triclinic Ti3HfCN2 (No. 1), -1.6% uniaxial strain along [100] / r2SCAN / d_max from C to its first coordination shell: 2.220 Å / mean transverse strain ε_trans: 0.397 %
trigonal MoNaRbF6 (No. 149) / vdW-DF2 / max. atomic spin moment ms: 1.685 μ_B
orthorhombic Cu2Ca3O5 (No. 71), -1% biaxial strain in the (010) plane / r2SCAN / DOS near EF (about ±0.2 eV): 0.215 states/eV per atom / energy difference ΔE with respect to the unstrained lattice: 2.115 meV per atom / ⟨σ∥⟩ (tension positive): -2.474 GPa
Mn3CdO4 (Pmmm) / PBEsol+SOC (remark: not the ground state) / net magnetic moment μ: 1.87 μ_B/atom
orthorhombic AgCuNi12Zn2 (No. 65) / PBEsol+DMFT / highest long-lived on-site d-electron moment in the paramagnetic (PM) phase: 0.263 μ_B / maximum short-time (τ = 0) d-shell moment: 1.017 μ_B / quasiparticle mass enhancement factor m*/mb: 2.150
rhombohedral W2Ca6N6O (No. 148), at 6 GPa / PBEsol / calculated electronic band gap: 1.06 eV
Mg2TaO3 (C2/m) / TASK (remark: doubtful: a missing or small moment may come from starting with too little spin, or none) / DOS near EF (about ±0.4 eV): 0.271 states/eV per atom
MgBe3SeTe3 (R3m) / PET-MAD-S 1.6+D3(BJ) (machine-learned potential) (remark: without LO-TO splitting) / top zone-centre optical mode: 526 cm-1
cubic ordered Cd0.25Hg0.75S (No. 215) / r²SCANh / calculated Eg (direct): 0.720 eV
rhombohedral Rh6Nb4Ta3 (No. 166) / PET-OMat-S (machine-learned potential) / cell volume per atom: 16.4 Å³/atom
Föppl-structure lithium peroxide, started as P63/mmc / HSE12s / calculated electronic band gap: 4.94 eV; vs measured: optical gap 3.0 eV (powder, 295 K, UV/Vis diffuse reflectance)
monoclinic ZrTiS2Se2 (No. 12), on the lattice of HfZrS2Se2 / HSE06+D3(BJ) / calculated electronic band gap: 0.82 eV
monoclinic C4H9Cl2F3O3PSeSb (No. 14) / rVV10 (remark: doubtful: two programs disagree under rVV10) / hole effective mass mh* harmonically averaged over directions: 2.481 m_e
rhombohedral Hf2InCuO6 (No. 146) / RPA@r²SCAN / heat of formation: -2.68 eV atom⁻¹
monoclinic SiC2O4 (No. 15) / B1WC / calculated Eg (direct): 2.867 eV
tetragonal UAsTe (No. 129), +4.5% biaxial strain in the (001) plane / PBEsol / DOS near EF (about ±0.2 eV): 2.874 states/eV per atom / spin polarisation in the vicinity of the Fermi level: 88.62 % / max. atomic spin moment ms: 1.982 μ_B / energy difference ΔE with respect to the unstrained lattice: 32.45 meV per atom / ⟨σ∥⟩ (tension positive): 4.846 GPa; vs measured: unstrained UAsTe (I4/mmm): ordered moment 1.29 μB (for U, neutron diffraction)
Mg3Cu3P4 (P-43m) / PBEsol / heat of formation: -0.21 eV atom⁻¹
tetragonal Pd4Mo (No. 87), +3% biaxial strain in the (001) plane, other dimensions held / vdW-DF3-opt2 / DOS near EF (about ±0.2 eV): 0.874 states/eV per atom
Sr2CaNBi (P4/mmm) / BLYP+D3 / cell volume per atom: 26.9 Å³/atom
trigonal Ti3S4SeTe (No. 156), at 4 GPa / rev-vdW-DF2 / cell volume per atom: 18.8 Å³/atom
monoclinic ordered YSi1.25Ge0.75 (No. 5) / HSE06 / heat of formation: -0.55 eV atom⁻¹
monoclinic C20H28Br2O4 (No. 14) / HSE06+D3 / cell volume per atom: 9.6 Å³/atom; vs measured: volume 9.72 Å³/atom (100 K, diffraction)
Au2CdSiSe4 (I-42m) / PBE0 / calculated electronic band gap: 1.06 eV
TiAl8 (I4/mmm) / HSE06 / heat of formation: -0.10 eV atom⁻¹